crystal & space group & system & experiment & theory & remark & result \\
\hline
CuTa2O6 & P42/mnm & - & - & DFT-PBEsol & - & average volume per atom 11.3 Å^3/atom \\
EuOBr & P4/nmm, #129 & - & volume 20.57 Å³/atom (diffraction) & rev-vdW-DF2 & - & average volume per atom 20.3 Å^3/atom \\
Al$_3$Ti$_2$W & Amm2, #38 & - & - & DFT (LDA) & - & D(E) averaged from about 0.2 eV below to about 0.2 eV above E$_F$ 0.718 states/eV per atom \\
ordered Rb$_{2.5}$Li$_{0.5}$Sb$_{0.5}$As$_{0.5}$ & R3m & - & - & DFT-PBEsol & - & conduction-band effective mass 0.13 mₑ \\
RhYC & P4$_2$/mmc, #131 & - & - & DFT-PBEsol & - & stiffness matrix element C33 169.3 GPa; stiffness matrix element C44 43.41 GPa; ν$_{VRH}$ 0.315; longitudinal sound velocity v$_l$ (polycrystalline) 5.766 km/s; aggregate shear-wave velocity V$_S$ 2.999 km/s; Debye temperature Θ$_D$ from the average sound velocity 396.6 K \\
Pd$_2$IrGe$_4$ & P-1, #2 & - & - & DFT-PBEsol & doubtful: it relaxed to a cell whose proportions differ from the given one's by over 8% & D(E) averaged from about 0.2 eV below to about 0.2 eV above E$_F$ 0.302 states/eV per atom \\
Al$_2$NiPt$_2$Ru$_3$ & P4/mmm, #123 & - & - & PET-OMat-S (machine-learned potential) & - & E$_f$ -0.24 eV/atom \\
NaTaSe3 & Pnma & at 3 GPa & - & DFT-PBEsol & - & average volume per atom 22.8 Å^3/atom \\
Ni & Fm-3m, #225 & uniaxially strained by +0.75% along [111] & unstrained Ni (fcc, Fm-3m): ordered moment 0.6 μB (for Ni, 0 K, neutron diffraction) & OFR2 & - & D(E) averaged from about 0.2 eV below to about 0.2 eV above E$_F$ 1.482 states/eV per atom; mean magnitude of the group velocity on the Fermi surface 3.030 10⁵ m/s; spin polarization P close to the Fermi level -78.31 %; largest on-site spin moment 0.679 μB; strain-induced change in total energy 0.671 meV per atom; uniaxial stress σ (positive in tension) 2.654 GPa \\
Ga3Al3P4N2 & P3m1 & -2.4% biaxial strain in the (11-20) plane & - & DFT (r2SCAN) & - & calculated minimum direct energy gap 0.315 eV \\
Pd$_2$HfO$_6$ & P-31m, #162 & - & - & DFT (LDA) & - & bulk modulus 239 GPa \\
TiSrSb & I4/mmm, #139 & - & - & DFT (r2SCAN) & - & E$_f$ -0.68 eV/atom \\
trirutile Ta$_2$ZnO$_6$ & - & - & - & hybrid DFT (HSE06) & doubtful & conduction-band effective mass 2.35 mₑ \\
CoCrW & Imma, #74 & - & - & DFT-PBEsol & - & average volume per atom 12.2 Å^3/atom \\
ZnGa2SnO6 & R3 & +3% uniaxial strain along [11-20], other dimensions held & - & DFT-PBEsol & doubtful & direction-averaged hole mass m$_h$ (harmonic mean) 1.927 mₑ \\
N-Nb$_2$O$_5$ & - & +1% isotropic strain within the (001) plane & unstrained Nb2O5 (orthorhombic T-phase, Pbam): band gap 3.42 eV (powder, UV-vis spectroscopy) & hybrid DFT (HSE06) & - & calculated minimum direct energy gap 3.546 eV; strain-induced change in total energy 3.637 meV per atom; mean in-plane normal stress in the tension-positive convention 4.106 GPa \\